Within PBEsol, S on the Se site (SSe) (4-fold site) in potassium tetraselenoantimonate (K3SbSe4) (R3c) (1 in 16) is found to have a calculated largest eigenvalue gap in the neighborhood of the Fermi level of 1.422 eV and a calculated highest occupied to lowest unoccupied eigenvalue gap of 1.398 eV.
A neutral Zn monovacancy (VZn) (next to 3 S and 1 Te) in S1 Te1 Zn2 (P3m1) (36-atom cell) was studied in PBEsol (remark: doubtful), where its calculated largest eigenvalue gap in the neighborhood of the Fermi level equals 0.658 eV. When undoped ZnS0.5Te0.5 (alloy) is measured, the band gap is 2.36 eV.
Neutral antisite S on the Te sublattice (STe) in a sheet of S1 Te1 W1 (36-atom cell) was studied in HSE06@PBE, where its calculated largest eigenvalue gap in the neighborhood of the Fermi level equals 1.691 eV and its calculated highest occupied to lowest unoccupied eigenvalue gap equals 1.691 eV.
Within LDA, a neutral Cl monovacancy (VCl) in rhombohedral chromic chloride (R-3) (32-atom cell) (remark: doubtful) is found to have a calculated largest eigenvalue gap in the neighborhood of the Fermi level of 0.659 eV. Measurements on undoped CrCl3 (R-3) find an optical gap of 1.76 eV (single crystal, low-temperature absorbance).